Computed values

When Sb4GaNAs4 (I-4) is calculated with r²SCAN, the lowest zone-center optical phonon frequency (negative if imaginary) is 56.57 cm⁻¹.

When CrVO4-type gallium phosphate is calculated with HSE06, the calculated electronic band gap is 5.3 eV. Measurements on GaPO4 (P3121) find a band gap of 7.1 eV.

We ran PET-OMat-S (machine-learned potential) on inverse Heusler GaNiMn2 (No. 216) and found that its lowest zone-center optical phonon frequency (negative if imaginary) is 197.8 cm⁻¹.

We ran LDA on HgCdS2 (No. 156) (+2.4% biaxial strain parallel to (0001)) and found that its energy relative to the unstrained structure is 8.352 meV per atom and its direction-averaged in-plane stress σ_ip (positive for tension) is 2.391 GPa.